Computed values

1. CsCl-type AuLi (#221): PBEsol (remark: doubtful) mean NN distance 2.649 Å, average distance from the Li site to its 8 nearest neighbors 2.649 Å
2. ordered Ta0.25Nb0.75N (#156): PET-OMAD-S (machine-learned potential) (remark: without LO-TO splitting) highest optical phonon frequency at Γ 581 cm-1
3. ferberite (FeO4W) (#13), +2% uniaxial strain along [001]: PET-OMat-S (machine-learned potential) strain energy per atom 2.594 meV/atom, uniaxial stress (+ tensile, − compressive) 3.516 GPa
4. Al2NP (#156): PBE lowest optical phonon frequency at Γ (imaginary shown as negative) 149.8 cm-1
5. Al3AsSb2 (#156): PBE conduction-band effective mass 0.19 m_0
6. corundum V2O3 (R-3c), +1.2% uniaxial strain along [0001]: PBEsol mean atomic volume 9.4 Å³/atom [measured: unstrained V2O3 (R-3c): volume = 9.91 Å³/atom (diffraction)]
7. CsKGe2Br6 (Pm): PBEsol mean atomic volume 34.5 Å³/atom
8. AsGa3InN3 (#156): PET-OMat-S (machine-learned potential) elastic tensor component C44 50.16 GPa, Poisson's ratio (Voigt–Reuss–Hill average) 0.289, Vickers hardness HV from an empirical formula 7.938 GPa, isotropic aggregate VP 5.467 km/s, transverse acoustic velocity vT in polycrystalline form 2.977 km/s, θD from elastic constants 397.1 K
9. Al4SSe2Te, sheet, +1.5% biaxial strain in its plane: HSE06@PBE theoretical bandgap 2.43 eV
10. IPTa (#187), P-6m2 order with 5% unlike pairs: LDA (remark: doubtful: it includes the strain energy of another functional's geometry) relative energy vs. the P-6m2 ordering with 30% heteroatomic pairs -79.44 meV/atom
11. GeN2OSi (#9), +3% biaxial strain in the (001) plane, other dimensions held: PBE conduction-band effective mass 0.40 m_0
12. Co3RuSi4 (#146), -1% biaxial strain in the (0001) plane: PBE unit cell dimension a 6.318 Å, unit-cell edge length c 7.934 Å, D_calc 7.087 g cm⁻³, mean NN distance 2.321 Å, shortest bond length from Co to its first coordination sphere 2.312 Å, largest Co–ligand distance in the first coordination shell 2.838 Å
13. 3R-MoSSe (#160), +2% uniaxial strain along [11-20]: PBE+D3(BJ) unit-cell edge length c 18.31 Å, D_calc 6.192 g cm⁻³, mean NN distance 2.439 Å, shortest bond length from S to its first coordination sphere 2.398 Å, largest S–ligand distance in the first coordination shell 2.414 Å, mean lateral strain ε_lat -0.455 %
14. AlBaHSi (#156), -0.5% biaxial strain in the (0001) plane: revPBE strain energy per atom 0.546 meV/atom, average in-plane stress (σxx + σyy)/2 (tensile > 0) -0.679 GPa
15. AuNi2Sn (#187): PW91 mean atomic volume 16.9 Å³/atom
16. BeSe2Zn (#156): PBEsol mean atomic volume 19.6 Å³/atom
17. AsInNSc (#156), on the lattice of InGaNAs: PBE near-Fermi-level density of states (DOS, window half-width ≈ 0.2 eV) 0.365 states/eV per atom
18. AlAsBSb (#160): PBE (remark: without LO-TO splitting) highest optical phonon frequency at Γ 585 cm-1
19. SeTeV, sheet, +2% uniaxial strain along a shortest lattice vector: r2SCAN+rVV10 E_vac − E_VBM 5.61 eV
20. NiO (#166), +2.4% uniaxial strain along [0001]: revPBE (remark: doubtful) harmonic mean of the directional hole effective masses 1.380 m_0 [measured: unstrained NiO (rocksalt, Fm-3m): hole mass = 6 m_e]
21. CaPdV (#57): PBE ΔHf -0.12 eV/atom
22. Sr2HfSnO6 (P4/mmm), at 6 GPa: PBE theoretical lowest direct band-gap energy E_dir 4.191 eV
23. Au4CeSi2 (#65), +3% biaxial strain in the (100) plane: PBE largest Si–ligand distance in the first coordination shell 2.590 Å, strain perpendicular to the (100) plane -3.034 %
24. As4Si3 (#176): PBE ΔHf 0.20 eV/atom
25. inverse perovskite Ba3OPb: PBE+D3 (remark: doubtful) mean atomic volume 33.5 Å³/atom [measured: volume = 32.54 Å³/atom (diffraction)]
26. V2S5 (I4/mmm): PBE D_calc 2.125 g cm⁻³, mean NN distance 2.204 Å, unit cell dimension a 6.132 Å, unit-cell edge length c 10.90 Å, average distance from the S site to its 2 nearest neighbors 2.224 Å [measured: V2S5 (phase not stated): density = 3 g/cm³ (288 to 298 K)]
27. ellisite (AsS3Tl3): LDA (VWN) theoretical lowest direct band-gap energy E_dir 1.032 eV
28. YMg2 (P6/mmm): PBE D(EF) 0.705 states/eV per atom, average electron speed at the Fermi level 4.553 10⁵ m/s
29. PtTi2Zn (#123): SCAN near-Fermi-level density of states (DOS, window half-width ≈ 0.2 eV) 0.915 states/eV per atom, average electron speed at the Fermi level 3.141 10⁵ m/s
30. BaPbTi2O6 (P4/mmm), -0.75% biaxial strain in the (001) plane: PBEsol strain energy per atom 1.643 meV/atom, average in-plane stress (σxx + σyy)/2 (tensile > 0) -2.743 GPa
31. Ga3Al3N4As2 (Cm): PBE lowest optical phonon frequency at Γ (imaginary shown as negative) 47.53 cm-1
32. CuO4Zn3 (#8): PBEsol D_calc 5.726 g cm⁻³, mean NN distance 1.956 Å, unit cell dimension a 11.86 Å, length of lattice vector b 3.210 Å, unit-cell edge length c 5.590 Å, lattice angle β of the conventional cell 118.1 degrees